Cd2ZnGaSi2As5S in P1 by HSEsol -> calculated minimum direct energy gap 1.56 eV, calculated band gap in the presence of spin-orbit coupling 1.49 eV, decomposition energy (negative if stable) 20 meV per atom
Cu3PO4 in P-3m1 by HSE -> calculated minimum direct energy gap 2.40 eV
layered LiCoO2 by r2SCANh -> calculated minimum direct energy gap 3.49 eV, density 5.16 g/cm3 [experimental value: density = 5.05 g/cm³ (layered rhombohedral)]
LiBO2 in R-3c by HSE -> calculated minimum direct energy gap 6.35 eV [experimental value: LiBO2 (P21/c): optical gap = 7.56 eV (vacuum-UV transmission cutoff)]
ThCr2Si2-type RbCo2Se2 by r²SCAN -> calculated minimum direct energy gap 0.31 eV
Mg4BeSe5 in I-4 by HSE -> calculated minimum direct energy gap 3.79 eV
MgZnO2 in Pmc21 by HSE -> calculated minimum direct energy gap 3.84 eV, density 4.26 g/cm3, decomposition energy (negative if stable) 40 meV per atom [experimental value: MgZnO2 (alloy, P63mc): band gap = 4.5 eV (film)]
CsHg2AlSe4 in P3_121 by HSE -> calculated minimum direct energy gap 2.38 eV
Mg2ZnIn2GaAs3Se3 in Pmm2 by r²SCAN -> calculated minimum direct energy gap 0.89 eV
AlTa2O6 in P4_2/mnm by HSE -> calculated minimum direct energy gap 1.54 eV
KHI2 in I4/mcm by r2SCANh -> calculated minimum direct energy gap 4.89 eV, calculated band gap in the presence of spin-orbit coupling 4.46 eV, density 3.49 g/cm3, decomposition energy (negative if stable) 10 meV per atom
PdRe2O8 in C222_1 by rev-vdW-DF2 -> calculated minimum direct energy gap 1.41 eV
Pt2TiO6 in Pnnm by HSE -> calculated minimum direct energy gap 2.06 eV
HfO(SeO3) in Pnma by HSE -> calculated minimum direct energy gap 6.22 eV
Be4Si2PN7 in C2 by HSE -> calculated minimum direct energy gap 5.00 eV
Na14Ho13F53 in P1 by r2SCAN0 (remark: 4f levels left out) -> calculated minimum direct energy gap 10.07 eV